Relaxed structures from a DFT study of Mn on Mo's site in MoTe2 (P63/mmc)

They can include metastable forms and reference structures, such as a clean host or a free molecule. Learned potentials proposed many of the starting structures, and made any amorphous part.

A periodic cell (MnMo17Te36, charge +1), relaxed in r2SCAN+rVV10:
54
Lattice="10.6266 0 0 5.3133 9.2029 0 0 0 14.1809" pbc="T T T"
Te 3.548 4.077 1.732
Te 7.08 4.084 1.728
Te 5.314 7.127 1.737
Te 8.857 7.148 1.725
Te 12.399 7.144 1.743
Te 1.697 1.036 1.827
Te 5.314 1.009 1.758
Te 8.931 1.051 1.825
Te 10.619 4.02 1.831
Mn 10.624 2.034 3.545
Mo 3.536 2.052 3.545
Mo 7.08 2.061 3.546
Mo 5.309 5.08 3.546
Mo 8.809 5.119 3.547
Mo 12.427 5.099 3.546
Mo 7.077 8.124 3.545
Mo 10.618 8.147 3.546
Mo 14.178 8.14 3.545
Te 1.697 1.036 5.264
Te 5.315 1.008 5.333
Te 8.932 1.051 5.265
Te 10.62 4.019 5.261
Te 12.399 7.143 5.348
Te 3.549 4.075 5.359
Te 7.08 4.083 5.364
Te 5.316 7.126 5.354
Te 8.857 7.148 5.366
Te 3.538 2.027 8.841
Te 7.083 2.028 8.841
Te 10.624 2.03 8.845
Te 5.31 5.097 8.848
Te 8.853 5.097 8.842
Te 12.395 5.096 8.842
Te 7.081 8.167 8.843
Te 10.625 8.165 8.847
Te 14.166 8.166 8.842
Mo 1.774 1.013 10.636
Mo 5.316 1.016 10.635
Mo 8.858 1.012 10.635
Mo 3.542 4.076 10.635
Mo 7.09 4.077 10.635
Mo 10.629 4.081 10.634
Mo 8.856 7.147 10.635
Mo 12.404 7.146 10.636
Mo 5.316 7.152 10.636
Te 3.539 2.028 12.43
Te 7.083 2.028 12.429
Te 10.624 2.031 12.425
Te 5.311 5.096 12.422
Te 8.854 5.095 12.427
Te 12.394 5.095 12.428
Te 7.081 8.166 12.429
Te 10.624 8.165 12.424
Te 14.166 8.166 12.43

A periodic cell (MnMo17Te36, charge +1, net moment 2 μB), relaxed in r2SCAN+rVV10 with forces of up to 0.22 eV/Å left:
54
Lattice="10.6266 0 0 5.3133 9.2029 0 0 0 14.1809" pbc="T T T"
Te 5.313 1.017 1.712
Te 3.536 4.089 1.741
Te 7.089 4.103 1.722
Te 5.324 7.142 1.723
Te 8.888 7.173 1.672
Te 12.382 7.173 1.685
Te 1.724 1.013 1.83
Te 8.917 1.042 1.845
Te 10.619 4.115 1.786
Mo 3.583 2.043 3.537
Mo 7.023 2.075 3.535
Mn 10.651 2.148 3.541
Mo 5.317 5.11 3.536
Mo 8.806 5.19 3.537
Mo 12.427 5.179 3.536
Mo 7.133 8.047 3.536
Mo 14.141 8.061 3.534
Mo 10.628 8.182 3.535
Te 1.725 1.012 5.249
Te 8.914 1.04 5.229
Te 3.536 4.089 5.331
Te 7.089 4.1 5.348
Te 10.619 4.12 5.29
Te 5.323 7.14 5.347
Te 5.315 1.016 5.358
Te 8.889 7.173 5.4
Te 12.384 7.175 5.384
Te 3.538 2.041 8.843
Te 7.085 2.042 8.843
Te 10.625 2.042 8.844
Te 5.311 5.109 8.848
Te 8.855 5.109 8.845
Te 12.395 5.109 8.843
Te 7.082 8.18 8.845
Te 10.627 8.18 8.85
Te 14.168 8.18 8.844
Mo 1.772 1.026 10.639
Mo 5.316 1.028 10.638
Mo 8.859 1.025 10.638
Mo 3.541 4.091 10.638
Mo 7.089 4.091 10.638
Mo 10.629 4.088 10.637
Mo 5.316 7.16 10.637
Mo 8.856 7.159 10.637
Mo 12.405 7.159 10.637
Te 3.538 2.043 12.433
Te 7.085 2.042 12.432
Te 10.625 2.042 12.433
Te 5.311 5.11 12.428
Te 8.856 5.109 12.43
Te 12.394 5.109 12.432
Te 7.082 8.18 12.431
Te 10.628 8.18 12.424
Te 14.168 8.18 12.431

A periodic cell (MnMo17Te36, charge +1, net moment 4 μB), relaxed in r2SCAN+rVV10 with forces of up to 0.14 eV/Å left:
54
Lattice="10.6266 0 0 5.3133 9.2029 0 0 0 14.1809" pbc="T T T"
Te 5.316 1.005 1.67
Te 7.082 4.098 1.74
Te 5.317 7.148 1.738
Te 8.9 7.187 1.685
Te 12.378 7.171 1.668
Te 1.783 0.988 1.78
Te 8.893 1.042 1.848
Te 3.523 4.081 1.752
Te 10.601 4.127 1.778
Mo 3.618 2.013 3.538
Mo 6.951 2.048 3.535
Mn 10.762 2.129 3.526
Mo 5.308 5.107 3.539
Mo 8.799 5.231 3.537
Mo 12.407 5.196 3.538
Mo 7.15 8.075 3.534
Mo 14.105 8.059 3.531
Mo 10.662 8.202 3.538
Te 8.894 1.044 5.209
Te 1.779 0.989 5.286
Te 3.523 4.081 5.323
Te 7.084 4.096 5.33
Te 10.601 4.123 5.288
Te 5.316 7.149 5.33
Te 5.319 1.004 5.401
Te 8.898 7.191 5.388
Te 12.383 7.174 5.401
Te 3.536 2.042 8.846
Te 7.083 2.041 8.846
Te 10.622 2.041 8.847
Te 5.309 5.109 8.849
Te 8.852 5.109 8.846
Te 12.393 5.108 8.846
Te 7.079 8.178 8.846
Te 14.167 8.181 8.846
Te 10.625 8.179 8.855
Mo 1.771 1.025 10.639
Mo 5.314 1.031 10.639
Mo 8.855 1.024 10.64
Mo 3.538 4.089 10.639
Mo 7.087 4.09 10.638
Mo 10.627 4.091 10.639
Mo 5.313 7.162 10.639
Mo 8.851 7.157 10.637
Mo 12.405 7.157 10.639
Te 3.535 2.043 12.436
Te 7.084 2.044 12.436
Te 10.623 2.044 12.434
Te 5.31 5.112 12.43
Te 8.852 5.111 12.432
Te 12.393 5.109 12.435
Te 7.082 8.18 12.432
Te 10.624 8.179 12.421
Te 14.167 8.182 12.437

A periodic cell (MnMo17Te36, charge -1, net moment 2 μB), relaxed in r2SCAN+rVV10 with forces of up to 0.14 eV/Å left:
54
Lattice="10.6266 0 0 5.3133 9.2029 0 0 0 14.1809" pbc="T T T"
Te 5.342 1.006 1.692
Te 7.062 4.111 1.735
Te 5.318 7.148 1.747
Te 8.884 7.17 1.721
Te 12.388 7.188 1.679
Te 1.777 1.008 1.789
Te 3.505 4.08 1.786
Te 10.61 4.077 1.815
Te 8.931 1.066 1.877
Mo 3.62 1.979 3.541
Mo 6.987 2.092 3.541
Mn 10.755 2.08 3.543
Mo 5.305 5.113 3.542
Mo 8.777 5.165 3.542
Mo 12.368 5.229 3.542
Mo 7.113 8.102 3.541
Mo 14.128 8.076 3.541
Mo 10.66 8.189 3.541
Te 8.93 1.065 5.207
Te 1.777 1.007 5.295
Te 3.505 4.08 5.298
Te 7.063 4.111 5.347
Te 10.611 4.078 5.269
Te 5.317 7.148 5.335
Te 5.341 1.005 5.389
Te 8.883 7.17 5.361
Te 12.39 7.19 5.405
Te 3.537 2.043 8.836
Te 7.085 2.045 8.837
Te 10.624 2.045 8.835
Te 5.306 5.11 8.836
Te 8.852 5.11 8.837
Te 12.392 5.11 8.835
Te 7.08 8.179 8.837
Te 10.624 8.182 8.842
Te 14.169 8.184 8.835
Mo 1.77 1.025 10.632
Mo 5.315 1.029 10.634
Mo 8.86 1.028 10.632
Mo 3.539 4.091 10.633
Mo 7.082 4.093 10.633
Mo 10.626 4.091 10.633
Mo 5.313 7.158 10.632
Mo 8.855 7.159 10.633
Mo 12.402 7.16 10.631
Te 3.537 2.043 12.43
Te 7.087 2.044 12.43
Te 10.625 2.044 12.43
Te 5.305 5.11 12.43
Te 8.852 5.11 12.428
Te 12.393 5.11 12.429
Te 7.08 8.179 12.427
Te 10.625 8.179 12.423
Te 14.168 8.183 12.428

A periodic cell (MnMo17Te36, charge -1, net moment 4 μB), relaxed in r2SCAN+rVV10 with forces of up to 0.23 eV/Å left:
54
Lattice="10.6266 0 0 5.3133 9.2029 0 0 0 14.1809" pbc="T T T"
Te 5.291 0.989 1.64
Te 5.322 7.135 1.736
Te 8.87 7.223 1.661
Te 12.38 7.192 1.7
Te 1.776 1.005 1.805
Te 3.534 4.078 1.777
Te 7.128 4.08 1.805
Te 10.617 4.101 1.838
Te 8.879 1.041 1.858
Mo 3.653 1.985 3.542
Mo 6.904 1.955 3.542
Mn 10.701 2.04 3.543
Mo 5.316 5.116 3.542
Mo 12.417 5.232 3.544
Mo 8.858 5.338 3.542
Mo 7.116 8.072 3.542
Mo 14.153 8.081 3.542
Mo 10.607 8.208 3.542
Te 8.878 1.041 5.227
Te 10.616 4.102 5.248
Te 1.776 1.004 5.281
Te 3.535 4.079 5.309
Te 7.129 4.078 5.277
Te 5.323 7.134 5.349
Te 5.29 0.988 5.443
Te 8.871 7.223 5.423
Te 12.381 7.195 5.386
Te 3.536 2.046 8.835
Te 7.084 2.046 8.836
Te 10.624 2.047 8.834
Te 5.312 5.109 8.832
Te 8.853 5.111 8.836
Te 12.396 5.11 8.833
Te 7.078 8.182 8.836
Te 10.625 8.182 8.846
Te 14.169 8.182 8.834
Mo 1.769 1.027 10.631
Mo 5.314 1.033 10.633
Mo 8.859 1.027 10.631
Mo 3.543 4.093 10.632
Mo 7.085 4.093 10.633
Mo 10.629 4.094 10.632
Mo 5.314 7.157 10.631
Mo 8.852 7.16 10.632
Mo 12.405 7.157 10.63
Te 3.536 2.046 12.429
Te 7.086 2.044 12.429
Te 10.624 2.046 12.429
Te 5.312 5.11 12.431
Te 8.854 5.111 12.428
Te 12.396 5.11 12.43
Te 7.079 8.182 12.426
Te 10.628 8.18 12.418
Te 14.169 8.181 12.427

A periodic cell (MnMo17Te36, charge -3), relaxed in r2SCAN+rVV10:
54
Lattice="10.6266 0 0 5.3133 9.2029 0 0 0 14.1809" pbc="T T T"
Te 1.765 1.001 1.744
Te 5.313 0.988 1.728
Te 7.034 4.112 1.711
Te 12.383 7.176 1.658
Te 3.486 4.071 1.811
Te 5.303 7.157 1.768
Te 8.858 7.161 1.751
Te 8.913 1.099 1.927
Te 10.591 3.965 1.93
Mo 8.712 5.157 3.55
Mo 10.678 8.147 3.549
Mo 14.094 8.084 3.549
Mo 7.1 8.199 3.549
Mo 3.54 1.934 3.55
Mn 10.847 1.853 3.554
Mo 6.933 2.134 3.551
Mo 5.319 5.101 3.55
Mo 12.383 5.28 3.55
Te 8.916 1.098 5.176
Te 10.596 3.966 5.173
Te 3.487 4.073 5.291
Te 5.304 7.156 5.333
Te 8.861 7.164 5.345
Te 1.772 0.996 5.362
Te 5.316 0.987 5.375
Te 7.04 4.114 5.388
Te 12.391 7.183 5.44
Te 7.082 2.055 8.833
Te 10.626 2.054 8.827
Te 5.304 5.114 8.829
Te 12.382 5.104 8.82
Te 7.077 8.177 8.843
Te 10.627 8.187 8.846
Te 3.537 2.055 8.857
Te 8.847 5.112 8.852
Te 14.162 8.19 8.859
Mo 1.757 1.026 10.637
Mo 5.336 1.039 10.642
Mo 8.864 1.073 10.64
Mo 3.53 4.125 10.64
Mo 7.065 4.086 10.643
Mo 10.633 4.086 10.643
Mo 5.323 7.139 10.642
Mo 12.385 7.117 10.638
Mo 8.855 7.164 10.642
Te 3.538 2.055 12.42
Te 10.628 2.05 12.449
Te 8.847 5.113 12.436
Te 7.08 8.183 12.439
Te 10.631 8.184 12.434
Te 14.16 8.192 12.416
Te 7.088 2.055 12.453
Te 5.306 5.115 12.455
Te 12.385 5.109 12.46

A periodic cell (MnMo17Te36, charge -3, net moment 4 μB), relaxed in r2SCAN+rVV10 with forces of up to 0.16 eV/Å left:
54
Lattice="10.6266 0 0 5.3133 9.2029 0 0 0 14.1809" pbc="T T T"
Te 5.328 1.002 1.668
Te 5.327 7.151 1.742
Te 8.889 7.179 1.73
Te 12.384 7.186 1.677
Te 1.755 1.031 1.825
Te 3.526 4.084 1.796
Te 7.089 4.107 1.75
Te 10.626 4.074 1.821
Te 8.868 1.031 1.853
Mo 3.659 1.976 3.542
Mo 6.954 2.06 3.542
Mn 10.632 2.056 3.543
Mo 5.334 5.128 3.542
Mo 8.829 5.185 3.543
Mo 12.388 5.247 3.542
Mo 7.123 8.111 3.54
Mo 14.126 8.06 3.54
Mo 10.658 8.205 3.542
Te 8.867 1.029 5.229
Te 1.756 1.03 5.257
Te 3.525 4.085 5.288
Te 7.09 4.107 5.333
Te 10.627 4.075 5.264
Te 5.326 7.152 5.341
Te 5.327 1.001 5.415
Te 8.888 7.181 5.353
Te 12.385 7.188 5.406
Te 10.636 2.047 8.817
Te 3.533 2.051 8.836
Te 7.092 2.065 8.83
Te 5.296 5.108 8.842
Te 8.865 5.114 8.842
Te 12.383 5.067 8.783
Te 7.086 8.179 8.842
Te 10.652 8.191 8.87
Te 14.147 8.193 8.876
Mo 1.767 1.038 10.632
Mo 5.32 1.091 10.634
Mo 8.881 1.103 10.633
Mo 3.499 4.093 10.632
Mo 7.09 4.105 10.632
Mo 10.649 4.075 10.632
Mo 12.4 7.025 10.631
Mo 5.317 7.151 10.633
Mo 8.862 7.156 10.631
Te 10.637 2.046 12.447
Te 3.532 2.051 12.43
Te 7.092 2.064 12.437
Te 5.296 5.107 12.421
Te 8.863 5.114 12.42
Te 7.088 8.18 12.424
Te 10.654 8.186 12.394
Te 14.146 8.191 12.39
Te 12.383 5.067 12.479

A periodic cell (MnMo17Te36, charge -2, net moment 3 μB), relaxed in r2SCAN+rVV10:
54
Lattice="10.6266 0 0 5.3133 9.2029 0 0 0 14.1809" pbc="T T T"
Te 5.328 1.001 1.672
Te 7.089 4.105 1.748
Te 5.326 7.153 1.747
Te 8.888 7.179 1.728
Te 12.382 7.183 1.678
Te 1.755 1.031 1.824
Te 3.528 4.085 1.79
Te 10.626 4.08 1.817
Te 8.87 1.033 1.853
Mo 3.654 1.982 3.541
Mo 6.956 2.061 3.542
Mn 10.642 2.058 3.542
Mo 5.333 5.124 3.541
Mo 8.826 5.186 3.541
Mo 12.393 5.242 3.542
Mo 7.126 8.111 3.541
Mo 14.124 8.063 3.541
Mo 10.655 8.199 3.541
Te 8.869 1.033 5.23
Te 1.757 1.029 5.261
Te 3.527 4.085 5.292
Te 7.09 4.105 5.333
Te 10.626 4.078 5.264
Te 5.326 7.151 5.338
Te 5.324 1 5.41
Te 8.887 7.18 5.354
Te 12.385 7.186 5.405
Te 3.538 2.045 8.833
Te 7.087 2.045 8.835
Te 10.625 2.046 8.834
Te 5.311 5.111 8.83
Te 8.855 5.111 8.835
Te 12.396 5.109 8.834
Te 7.082 8.178 8.833
Te 10.626 8.182 8.841
Te 14.171 8.182 8.833
Mo 1.773 1.023 10.632
Mo 5.314 1.033 10.634
Mo 8.861 1.027 10.632
Mo 3.545 4.093 10.633
Mo 7.085 4.094 10.633
Mo 10.627 4.095 10.634
Mo 5.316 7.158 10.633
Mo 8.854 7.159 10.633
Mo 12.405 7.157 10.631
Te 3.538 2.045 12.432
Te 7.088 2.046 12.432
Te 10.626 2.044 12.431
Te 5.311 5.111 12.436
Te 8.852 5.112 12.432
Te 12.396 5.11 12.432
Te 7.083 8.181 12.431
Te 10.628 8.18 12.423
Te 14.17 8.183 12.429

A periodic cell (MnMo17Te36, charge -2, net moment 5 μB), relaxed in r2SCAN+rVV10 with forces of up to 0.12 eV/Å left:
54
Lattice="10.6266 0 0 5.3133 9.2029 0 0 0 14.1809" pbc="T T T"
Te 8.909 7.187 1.607
Te 5.295 0.986 1.659
Te 12.354 7.161 1.663
Te 1.77 0.998 1.831
Te 3.54 4.093 1.787
Te 7.123 4.087 1.792
Te 10.601 4.108 1.825
Te 5.328 7.196 1.798
Te 8.868 1.032 1.864
Mo 3.649 1.988 3.541
Mo 6.918 1.98 3.54
Mn 10.679 2.086 3.544
Mo 5.341 5.126 3.542
Mo 12.394 5.232 3.543
Mo 8.834 5.342 3.543
Mo 7.283 8.044 3.541
Mo 14.023 8.069 3.542
Mo 10.609 8.173 3.541
Te 8.868 1.03 5.219
Te 1.772 0.997 5.253
Te 3.54 4.093 5.296
Te 7.123 4.085 5.29
Te 10.602 4.108 5.261
Te 5.33 7.196 5.287
Te 5.295 0.987 5.421
Te 12.354 7.162 5.422
Te 8.909 7.19 5.477
Te 3.537 2.047 8.83
Te 7.086 2.047 8.833
Te 10.625 2.045 8.838
Te 5.31 5.109 8.829
Te 8.851 5.109 8.834
Te 12.398 5.108 8.829
Te 7.079 8.179 8.832
Te 14.17 8.181 8.83
Te 10.627 8.182 8.851
Mo 1.778 1.024 10.632
Mo 5.313 1.041 10.633
Mo 8.855 1.023 10.632
Mo 3.542 4.09 10.632
Mo 7.084 4.093 10.634
Mo 10.629 4.098 10.632
Mo 5.314 7.158 10.631
Mo 8.847 7.154 10.632
Mo 12.412 7.151 10.632
Te 3.537 2.047 12.436
Te 7.086 2.045 12.433
Te 10.626 2.044 12.426
Te 5.309 5.111 12.436
Te 8.851 5.109 12.432
Te 12.397 5.108 12.434
Te 7.08 8.18 12.43
Te 10.629 8.18 12.414
Te 14.171 8.18 12.432

A periodic cell (MnMo17Te36, net moment 1 μB), relaxed in r2SCAN+rVV10 with forces of up to 0.17 eV/Å left:
54
Lattice="10.6266 0 0 5.3133 9.2029 0 0 0 14.1809" pbc="T T T"
Te 5.308 0.991 1.708
Te 7.075 4.08 1.745
Te 5.31 7.129 1.739
Te 8.87 7.157 1.706
Te 12.375 7.155 1.708
Te 1.739 1.004 1.823
Te 3.527 4.072 1.764
Te 10.608 4.062 1.816
Te 8.899 1.031 1.856
Mo 3.599 2.014 3.547
Mo 6.99 2.052 3.547
Mn 10.665 2.064 3.546
Mo 5.31 5.095 3.547
Mo 8.786 5.168 3.546
Mo 12.408 5.162 3.546
Mo 7.1 8.065 3.546
Mo 14.143 8.066 3.546
Mo 10.622 8.168 3.546
Te 8.899 1.03 5.237
Te 1.739 1.004 5.271
Te 3.527 4.072 5.329
Te 7.076 4.08 5.349
Te 10.608 4.062 5.275
Te 5.307 0.99 5.386
Te 5.31 7.129 5.354
Te 8.87 7.157 5.386
Te 12.376 7.155 5.385
Te 3.537 2.029 8.84
Te 7.084 2.03 8.84
Te 10.623 2.03 8.841
Te 5.309 5.096 8.845
Te 8.854 5.097 8.841
Te 12.393 5.096 8.84
Te 7.081 8.167 8.842
Te 10.626 8.169 8.848
Te 14.167 8.168 8.84
Mo 1.771 1.012 10.636
Mo 5.315 1.016 10.637
Mo 8.858 1.011 10.636
Mo 3.54 4.076 10.636
Mo 7.087 4.077 10.636
Mo 10.627 4.077 10.636
Mo 5.314 7.148 10.636
Mo 8.855 7.146 10.636
Mo 12.403 7.144 10.636
Te 3.537 2.029 12.433
Te 7.085 2.029 12.432
Te 10.623 2.03 12.431
Te 5.309 5.096 12.427
Te 8.854 5.096 12.43
Te 12.393 5.095 12.431
Te 7.081 8.167 12.43
Te 10.627 8.166 12.425
Te 14.167 8.167 12.432

A periodic cell (MnMo17Te36, net moment 3 μB), relaxed in r2SCAN+rVV10:
54
Lattice="10.6266 0 0 5.3133 9.2029 0 0 0 14.1809" pbc="T T T"
Te 5.324 0.989 1.698
Te 7.076 4.085 1.743
Te 5.317 7.128 1.738
Te 8.884 7.162 1.683
Te 12.382 7.163 1.702
Te 1.761 0.974 1.812
Te 3.515 4.062 1.783
Te 10.59 4.09 1.807
Te 8.912 1.039 1.875
Mo 3.61 1.971 3.545
Mo 6.979 2.062 3.546
Mn 10.737 2.101 3.545
Mo 5.323 5.102 3.545
Mo 8.771 5.214 3.546
Mo 12.375 5.185 3.546
Mo 7.138 8.033 3.544
Mo 14.152 8.054 3.544
Mo 10.627 8.171 3.545
Te 8.912 1.038 5.215
Te 1.761 0.974 5.278
Te 3.515 4.062 5.307
Te 7.077 4.085 5.349
Te 10.59 4.09 5.285
Te 5.322 0.988 5.393
Te 5.317 7.128 5.352
Te 8.884 7.163 5.408
Te 12.385 7.164 5.388
Te 3.535 2.028 8.839
Te 7.084 2.029 8.84
Te 10.623 2.029 8.839
Te 5.306 5.094 8.843
Te 8.851 5.095 8.842
Te 12.391 5.094 8.839
Te 7.079 8.165 8.843
Te 10.626 8.168 8.849
Te 14.166 8.167 8.839
Mo 1.769 1.011 10.636
Mo 5.314 1.017 10.636
Mo 8.858 1.011 10.636
Mo 3.537 4.074 10.636
Mo 7.083 4.076 10.636
Mo 10.626 4.075 10.635
Mo 5.312 7.145 10.635
Mo 8.854 7.144 10.636
Mo 12.403 7.142 10.635
Te 3.535 2.028 12.433
Te 7.084 2.029 12.432
Te 10.623 2.028 12.432
Te 5.305 5.094 12.428
Te 8.851 5.095 12.428
Te 12.391 5.094 12.432
Te 7.079 8.165 12.429
Te 10.627 8.166 12.422
Te 14.167 8.166 12.431

A periodic cell (MnMo17Te36, net moment 5 μB), relaxed in r2SCAN+rVV10:
54
Lattice="10.6266 0 0 5.3133 9.2029 0 0 0 14.1809" pbc="T T T"
Te 5.293 0.975 1.643
Te 8.896 7.189 1.669
Te 12.364 7.151 1.669
Te 1.78 0.989 1.813
Te 3.533 4.066 1.759
Te 7.109 4.068 1.798
Te 10.614 4.088 1.823
Te 5.318 7.147 1.768
Te 8.857 1.014 1.871
Mo 3.657 2.004 3.545
Mo 6.887 1.954 3.545
Mn 10.707 2.06 3.545
Mo 5.289 5.092 3.545
Mo 12.438 5.205 3.545
Mo 8.848 5.287 3.546
Mo 14.057 8.033 3.545
Mo 7.173 8.066 3.545
Mo 10.635 8.184 3.545
Te 8.857 1.014 5.219
Te 1.78 0.988 5.279
Te 3.532 4.066 5.332
Te 7.11 4.067 5.291
Te 10.614 4.087 5.267
Te 5.319 7.146 5.323
Te 5.293 0.974 5.447
Te 8.896 7.188 5.422
Te 12.365 7.152 5.422
Te 3.534 2.031 8.842
Te 7.084 2.031 8.84
Te 10.621 2.029 8.839
Te 5.31 5.096 8.839
Te 8.852 5.096 8.841
Te 12.393 5.093 8.841
Te 7.078 8.165 8.842
Te 14.168 8.167 8.84
Te 10.625 8.169 8.854
Mo 1.768 1.011 10.636
Mo 5.314 1.019 10.637
Mo 8.857 1.011 10.636
Mo 3.542 4.078 10.636
Mo 7.084 4.078 10.636
Mo 10.626 4.075 10.636
Mo 5.313 7.144 10.635
Mo 8.852 7.144 10.636
Mo 12.405 7.142 10.635
Te 3.534 2.031 12.43
Te 7.085 2.031 12.433
Te 10.621 2.028 12.433
Te 5.31 5.097 12.432
Te 8.852 5.095 12.431
Te 12.393 5.093 12.43
Te 7.079 8.165 12.429
Te 10.626 8.166 12.418
Te 14.167 8.166 12.431

A periodic cell (MnMo37Te76, charge +1, net moment 2 μB), relaxed in r2SCAN+rVV10 with forces of up to 0.10 eV/Å left:
114
Lattice="-12.3977 -9.2029 0 -14.1688 6.1353 0 -7.0844 0 -14.1809" pbc="T T T"
Te -28.326 -2.051 -12.464
Te -10.654 -2.061 -12.484
Te -21.255 -2.006 -12.46
Te -17.699 -2.011 -12.464
Te -12.398 1.02 -12.467
Te -21.251 4.068 -12.451
Te -17.677 4.075 -12.482
Te -26.562 -5.108 -12.428
Te -23.02 -5.102 -12.449
Te -19.48 -5.058 -12.422
Te -15.937 -5.104 -12.45
Te -24.795 -2.04 -12.443
Te -14.159 -2.038 -12.428
Te -26.57 1.02 -12.44
Te -23.035 1.027 -12.44
Te -19.472 1.028 -12.434
Te -15.929 1.03 -12.443
Te -17.745 -8.184 -12.348
Te -8.81 1.024 -12.337
Mo -15.871 -7.145 -10.645
Mn -19.464 -7.006 -10.649
Mo -28.357 -4.082 -10.642
Mo -24.78 -4.081 -10.643
Mo -14.171 -4.094 -10.643
Mo -21.278 -4.022 -10.645
Mo -17.679 -4.025 -10.645
Mo -8.905 -1.152 -10.643
Mo -26.57 -1.029 -10.643
Mo -23.024 -1.015 -10.643
Mo -19.472 -1.026 -10.644
Mo -15.942 -1.011 -10.643
Mo -12.365 -1.008 -10.643
Mo -21.257 2.046 -10.643
Mo -14.151 2.033 -10.642
Mo -24.806 2.059 -10.643
Mo -17.692 2.064 -10.642
Mo -10.693 2.063 -10.643
Mo -19.43 4.989 -10.644
Te -8.806 1.026 -8.954
Te -17.747 -8.182 -8.945
Te -19.479 -5.059 -8.871
Te -14.16 -2.038 -8.857
Te -19.472 1.026 -8.852
Te -14.163 4.094 -8.857
Te -23.019 -5.101 -8.838
Te -15.939 -5.105 -8.838
Te -12.4 -5.116 -8.845
Te -10.653 -2.062 -8.801
Te -28.328 -2.05 -8.823
Te -24.796 -2.04 -8.843
Te -21.254 -2.007 -8.827
Te -17.7 -2.013 -8.825
Te -23.034 1.026 -8.845
Te -15.929 1.028 -8.842
Te -12.396 1.018 -8.818
Te -21.25 4.068 -8.836
Te -17.679 4.075 -8.803
Te -19.481 -7.158 -5.343
Te -15.943 -7.158 -5.347
Te -12.398 -7.158 -5.347
Te -24.796 -4.091 -5.344
Te -21.252 -4.088 -5.345
Te -17.711 -4.091 -5.345
Te -14.17 -4.088 -5.344
Te -10.625 -4.091 -5.344
Te -23.025 -1.022 -5.344
Te -19.482 -1.021 -5.344
Te -15.939 -1.023 -5.344
Te -12.398 -1.024 -5.343
Te -8.854 -1.02 -5.345
Te -5.311 -1.02 -5.344
Te -21.255 2.044 -5.344
Te -17.711 2.044 -5.344
Te -14.168 2.047 -5.344
Te -10.621 2.043 -5.348
Te -15.938 5.111 -5.342
Mo -14.169 -8.179 -3.551
Mo -23.025 -5.114 -3.55
Mo -19.482 -5.113 -3.548
Mo -15.94 -5.113 -3.548
Mo -12.398 -5.113 -3.55
Mo -8.857 -5.114 -3.545
Mo -24.797 -2.045 -3.549
Mo -21.255 -2.043 -3.547
Mo -17.711 -2.045 -3.548
Mo -14.17 -2.045 -3.546
Mo -10.625 -2.045 -3.548
Mo -7.085 -2.046 -3.549
Mo -19.483 1.023 -3.548
Mo -15.939 1.022 -3.548
Mo -12.396 1.024 -3.55
Mo -8.854 1.024 -3.546
Mo -5.313 1.025 -3.545
Mo -17.71 4.091 -3.547
Mo -14.169 4.09 -3.546
Te -12.398 -7.157 -1.753
Te -24.794 -4.09 -1.751
Te -21.253 -4.09 -1.755
Te -17.71 -4.091 -1.751
Te -14.167 -4.091 -1.751
Te -10.628 -4.091 -1.75
Te -7.084 -4.091 -1.751
Te -19.482 -1.022 -1.752
Te -15.941 -1.022 -1.75
Te -12.396 -1.021 -1.753
Te -8.853 -1.024 -1.752
Te -5.314 -1.023 -1.753
Te -17.709 2.044 -1.753
Te -14.167 2.044 -1.751
Te -10.627 2.044 -1.752
Te -15.939 5.117 -1.75
Te -15.936 -7.157 -1.749
Te -23.029 -1.025 -1.748
Te -7.083 2.047 -1.748
